Simulation summary

Within PET-MAD-S 1.6 (machine-learned potential), NaLiTiF$_6$ (space group P312) is found to have a V/N of 11.4 Å^3/atom.
ordered In$_{0.5}$Ga$_{0.5}$As (space group Cm) (ε$_{biax}$ = -0.75% in the (001) plane) was studied in DFT-PBEsol, where its V/N equals 25.1 Å^3/atom.
ScInGaN$_3$ (space group P3m1) (+0.75% axial strain in the [0001] direction) was studied in MACE-MPA-0 (machine-learned potential), where its V/N equals 11.4 Å^3/atom.
Within DFT-PBEsol, tetragonal Fe2B (space group I4/mcm) (at 8 GPa) is found to have a V/N of 8.3 Å^3/atom. Experimentally, Fe2B (I4/mcm) at ambient pressure has a volume of 9.24 Å³/atom (diffraction).
BeZnGe$_2$As$_4$ (space group I$\bar{4}$) (+1% axial strain in the [110] direction) was studied in SevenNet-l3i5+D3(BJ) (machine-learned potential), where its V/N equals 21.1 Å^3/atom.
Within optPBE-vdW, ordered Ca$_{0.5}$Sr$_{0.5}$S$_{0.5}$Te$_{0.5}$ (space group R3m) is found to have a V/N of 30.2 Å^3/atom.
Within DFT-PBEsol, Pd5Sn (space group C2/m) (+1.5% biaxial strain in the (010) plane) is found to have a V/N of 15.4 Å^3/atom.
Within DFT-PBEsol, ordered Mg$_{0.5}$Zn$_{0.5}$Se (space group P3m1) (-3% axial strain in the [0001] direction) is found to have a V/N of 23.9 Å^3/atom.
Within DFT-HSE06, ordered K$_{0.25}$Rb$_{0.75}$SrBi (space group I4mm) (ε$_{biax}$ = +3.6% in the (001) plane) is found to have a V/N of 49.5 Å^3/atom.
TiP-type ZrAs (space group P63/mmc) (at 5 GPa) was studied in PET-OMAD-S (machine-learned potential), where its V/N equals 19.1 Å^3/atom. Experimentally, ZrAs (P63/mmc) at ambient pressure has a volume of 20.16 Å³/atom (diffraction).
LaNbS4 (space group P2/c) was studied in DFT-HSE06, where its V/N equals 23.4 Å^3/atom.
Pb$_2$SnSSe$_2$ (space group Imm2) was studied in SevenNet-l3i5 (machine-learned potential), where its V/N equals 28.3 Å^3/atom.
Within PET-MAD-S 1.6 (machine-learned potential), Ca$_2$MgSi$_3$ (space group R$\bar{3}$m) is found to have a V/N of 19.9 Å^3/atom.
Within DFT-PBEsol, ordered Ga$_{0.5}$Al$_{0.5}$N (space group P4/nmm) (at 2.5 GPa) is found to have a V/N of 8.8 Å^3/atom.
Within DFT-PBEsol, ordered ZnSe$_{0.5}$Te$_{0.5}$ (space group P4/mmm) is found to have a V/N of 20.6 Å^3/atom.
ordered Sr$_{0.75}$Ca$_{0.25}$O (space group Pm$\bar{3}$m) was studied in MACE-MPA-0 (machine-learned potential), where its V/N equals 16.8 Å^3/atom.